Computed values

r²SCAN gives Mg6RuO8 (Fm-3m) a site magnetic moment (max.) of 1.15 Bohr magnetons and a volume magnetization μ0M of 0.00 T.
r²SCAN gives cubic BAsS3 (P213) a total magnetic moment per atom of 0.00 Bohr magnetons per atom.
r2SCAN+U gives orthorhombic iron niobium oxide (Fe2Nb2O7) (Imm2) a site magnetic moment (max.) of 3.36 Bohr magnetons, a volume magnetization μ0M of 0.00 T and an E(lowest non-FM order) − E(FM) of -55 meV per magnetic atom.
r²SCAN predicts that cubic boron nitride (F-43m) has a total magnetic moment per atom of 0.00 Bohr magnetons per atom.
r²SCAN gives florenskyite (TiFeP) (non-spin-polarized) a modulus of rigidity (G) of 138 GPa and a modulus of elasticity of 345 GPa.
r2SCANh gives orthorhombic lithium cobalt chromium oxide (Li2CoCrO4) (Imma) a calculated band gap Eg of 3.00 eV.
rev-vdW-DF2 predicts that cinnabar HgTe (P3121) has a volume per atom of 31.3 Å³/atom. Measurements on HgTe (F-43m) find a volume of 33.50 Å³/atom (diffraction).
r²SCAN gives Li2CoFe3O8 (P2/c) a ΔEf of -1.64 eV per atom.
r²SCAN gives monoclinic copper nickel oxide (Cu2Ni3O5) (C2/m) a density of 6.77 g/cm3, an energy relative to competing phases of 22 meV atom⁻¹ and a cohesion energy of 4.58 eV per atom.
HSE06+D3 gives cubic rubidium germanium tribromide (Pm-3m) a total magnetic moment per atom of 0.00 Bohr magnetons per atom.
GGA-PBE gives monoclinic thallium tin sulfide (Tl2Sn2S5) (C2/c) a ΔEf of -0.40 eV per atom.
r²SCAN predicts that LiScS2 (P2/m) has a volume per atom of 17.9 Å³/atom.
HSE predicts that orthorhombic Cs-Au-Hg compound CsAuHg (Cmcm) has a calculated band gap Eg of 0.25 eV.
HSE gives cubic cadmium zinc telluride (CdZn3Te4) (P-43m) a total magnetic moment per atom of 0.00 Bohr magnetons per atom.
HSE gives tetragonal Li2LaBO4 (I-42m) a calculated lowest direct bandgap of 6.15 eV.
HSE predicts that rhombohedral Lu3SeSF5 (R3m) has a calculated band gap Eg of 3.33 eV.